Computed values

As measured, Be2SiO4 (R-3) has a band gap of 8.5 eV (single crystal, 300 K, estimate from VUV reflection and luminescence excitation spectra). According to DFT-HSE06, Be2SiO4 [Pnnm] has a calculated energy band gap of 7.81 eV.

At the DFT-PBEsol level, NbMnN [P4/nmm, No. 129] shows a calculated energy band gap of 0.00 eV.

According to DFT-r2SCAN, TaTiLaN4 [P21/c, No. 14] has a calculated energy band gap of 1.02 eV.

At the DFT-r2SCAN level, Sr2NbMoO6 [P4/mbm] shows a calculated energy band gap of 0.00 eV.

At the DFT-HSE06 level, MgK2GeTe4 [I-42m, No. 121] shows a calculated energy band gap of 1.43 eV.

According to r2SCAN+rVV10, WSnO3 [P-1, No. 2] has a calculated energy band gap of 0.34 eV.

According to DFT-r2SCAN, Y5B2 [P21/c, No. 14] has a calculated energy band gap of 0.00 eV.

At the DFT-HSE06 level, K2CsAs [Fm-3m, No. 225] shows a calculated energy band gap of 1.57 eV.